Computed values

Crystal & Symmetry & Case & Method & Remark & Result & observed \\
\hline
orthorhombic HoSCl & Pmmn, orthorhombic & uniaxial strain ε = +1.5% along [001] & rev-vdW-DF2 & - & volume per atom 26.5 Å³/atom & - \\
orthorhombic Pu & Fddd, orthorhombic & (010) plane strained biaxially by +3.6% & HISS & doubtful: it relaxed to a cell whose proportions differ from the given one's by over 8% & volume per atom 18.0 Å³/atom & unstrained Pu (P21/m): volume = 20.03 Å³/atom (diffraction) \\
Nb$_6$Co$_7$ μ phase & - & uniaxial strain ε = +1% along [0001] & PET-OMat-S (machine-learned potential) & - & volume per atom 13.8 Å³/atom & - \\
Ag$_{2}$Rb$_{5}$KBr$_{4}$ & #12 & -0.75% [100] uniaxial strain & DFT-HSE06 & - & calculated VBM–CBM gap 2.30 eV & - \\
cubic Li$_6$PO$_5$F & F$\bar{4}$3m, cubic & - & DFT-PBEsol & - & strong-absorption onset (α = 10 μm⁻¹) 6.112 eV; reflectance R at λ = 589 nm 5.521 %; n at 589 nm 1.614; extinction coefficient at 589 nm 0.000; n at 193 nm 2.079; extinction coefficient at 193 nm 0.304 & - \\
monoclinic Pb$_6$SSe$_2$Te$_3$ & C2/m, monoclinic & - & LAK & - & volume per atom 33.7 Å³/atom & - \\
AgAuS2 & C2/m & +2.25% biaxial strain in the (010) plane & rev-vdW-DF2 & - & volume per atom 21.0 Å³/atom & - \\
tetragonal CaCuBi & P4/nmm, tetragonal & - & DFT (LDA) & - & electronic DOS in a window of about ±0.2 eV centered on the Fermi energy 0.145 states/eV per atom & - \\
monoclinic Ca$_2$Pd$_2$InSn$_3$ & Cm, monoclinic & - & DFT-r2SCAN & - & mean bond length between the In site and its 7 nearest neighbours 3.032 Å & - \\
tetragonal CrFe$_5$Al$_2$ & I4/mmm, tetragonal & uniaxial strain ε = +2.4% along [001] & DFT-PBEsol & - & electronic DOS in a window of about ±0.2 eV centered on the Fermi energy 0.928 states/eV per atom; spin polarization ratio near the Fermi energy 32.97 %; largest on-site spin moment 2.182 μ_B; magnetocrystalline anisotropy energy (MAE, easy axis positive) 0.010 meV/atom; MAE per unit volume (positive for easy-axis anisotropy) 0.142 MJ/m³; M$_{orb}$ for the most magnetic atomic species 0.021 μ_B & - \\
orthorhombic BaCu$_3$InS$_4$ & Ama2, orthorhombic & - & DFT-HSE06 & - & calculated VBM–CBM gap 2.10 eV & band gap = 2.02 eV (UV-vis diffuse reflectance) \\
orthorhombic HfCoGe & Pnma, orthorhombic & (010) plane strained biaxially by +1.5% & DFT-r2SCAN & - & longest Co bond length in the first coordination shell 2.497 Å; ε$_{zz}$ (z normal to the (010) plane) -1.369 % & - \\
tetragonal TiCo$_2$P$_2$ & I4/mmm, tetragonal & constrained to the ZrCo$_2$P$_2$ lattice & DFT-PBEsol & - & electronic DOS in a window of about ±0.2 eV centered on the Fermi energy 0.651 states/eV per atom; spin polarization ratio near the Fermi energy 15.06 %; largest on-site spin moment 0.464 μ_B; magnetocrystalline anisotropy energy (MAE, easy axis positive) 0.013 meV/atom; MAE per unit volume (positive for easy-axis anisotropy) 0.173 MJ/m³; M$_{orb}$ for the most magnetic atomic species 0.016 μ_B & - \\
orthorhombic Pt$_5$Zn$_3$ & Cmmm, orthorhombic & uniaxial strain ε = +1% along [001] & DFT-PBEsol & - & volume per atom 14.3 Å³/atom & - \\
face-centered cubic Ir & - & (110) plane strained biaxially by -1.5% & MS2 & - & volume per atom 13.7 Å³/atom & unstrained Ir (Fm-3m): volume = 14.15 Å³/atom (diffraction) \\
anorpiment (As2S3) & P-1 & at 0.5 GPa & rev-vdW-DF2 & - & calculated VBM–CBM gap 1.48 eV & As2S3 (monoclinic, P21/c) at ambient pressure: band gap = 2.5 eV \\
Hf2InTe4 & P2/m & - & HISS & - & volume per atom 33.9 Å³/atom & - \\
monoclinic K$_3$NaAu$_2$As$_2$ & Pm, monoclinic & external pressure of 8 GPa & DFT-HSE06 & - & lattice parameter a 5.685 Å; lattice parameter b 5.641 Å; cell parameter along the c axis 5.929 Å; ρ$_{calc}$ 6.127 g/cm³; average distance from each atom to its closest neighbor 2.771 Å; shortest As–neighbor distance in the first coordination shell 2.471 Å & - \\
trigonal YbBr$_2$ & P$\bar{3}$m1, trigonal & - & r²SCAN+D3(BJ) & - & volume per atom 31.7 Å³/atom & YbBr2 (Pnnm): volume = 33.46 Å³/atom (diffraction) \\
orthorhombic ordered Cd$_{0.5}$Zn$_{0.5}$Te & Pna2$_1$, orthorhombic & -3.6% strain along [001], no Poisson relaxation & mBJ & - & hole effective mass m$_h$* harmonically averaged over directions 0.326 m_0 & - \\
NbVPt6 & P4/mmm & - & DFT-PBEsol & - & electronic DOS in a window of about ±0.2 eV centered on the Fermi energy 0.955 states/eV per atom; spin polarization ratio near the Fermi energy 78.77 %; largest on-site spin moment 1.694 μ_B & - \\
monoclinic TiVRh & P2/c, monoclinic & (001) plane strained biaxially by +1.5% & DFT-r2SCAN & - & volume per atom 14.6 Å³/atom & - \\
NiCu6 & C2/m & +1.5% uniaxial strain along [010] & DFT-HSE06 & - & electronic DOS in a window of about ±0.2 eV centered on the Fermi energy 0.262 states/eV per atom; total energy per atom referenced to zero strain 0.607 meV/atom; uniaxial stress (+ tensile, − compressive) 1.284 GPa & - \\
tetragonal MnNi$_5$In$_4$ & P4/mmm, tetragonal & - & mBEEF & - & electronic DOS in a window of about ±0.2 eV centered on the Fermi energy 0.534 states/eV per atom; spin polarization ratio near the Fermi energy -16.48 %; largest on-site spin moment 3.822 μ_B & - \\
orthorhombic InGa$_3$As$_2$Bi$_2$ & Pmm2, orthorhombic & constrained to the InGa$_3$As$_2$Sb$_2$ lattice & N12 & - & calculated VBM–CBM gap 0.00 eV & - \\
CoCu2 & P-3m1 & -3% biaxial strain in the (0001) plane & MEAM (force field) & - & volume per atom 11.3 Å³/atom & - \\
tetragonal YSc$_2$As$_3$ & I4/mmm, tetragonal & - & DFT (LDA) & - & electronic DOS in a window of about ±0.2 eV centered on the Fermi energy 0.132 states/eV per atom & - \\
triclinic C$_{10}$H$_8$Cl$_2$F$_2$N$_2$Pt & P$\bar{1}$, triclinic & external pressure of 0.5 GPa & HISS & - & calculated VBM–CBM gap 4.25 eV & - \\
MgLa2SiO6 & R-3 & - & sX-LDA & - & calculated VBM–CBM gap 5.26 eV & - \\
orthorhombic V$_2$P & Pnma, orthorhombic & - & OFR2 & - & electronic DOS in a window of about ±0.4 eV centered on the Fermi energy 0.781 states/eV per atom & - \\
Fe5Hg & Cmmm & - & DFT-r2SCAN & - & electronic DOS in a window of about ±0.2 eV centered on the Fermi energy 0.610 states/eV per atom; spin polarization ratio near the Fermi energy -52.17 %; Voigt–Reuss–Hill shear modulus 53.46 GPa; E$_{Hill}$ 143.2 GPa; largest on-site spin moment 3.003 μ_B; VRH Poisson's ratio 0.339 & - \\
cubic BaZrF$_6$ & Fm$\bar{3}$m, cubic & (110) plane strained biaxially by -1.5% & HSE06+BSE & - & E$_b$ (lowest direct exciton) 3.814 eV; energy of the lowest optically active exciton 6.323 eV; strong-absorption onset (α = 10 μm⁻¹) 6.714 eV; reflectance R at λ = 589 nm 3.394 %; n at 589 nm 1.452 & - \\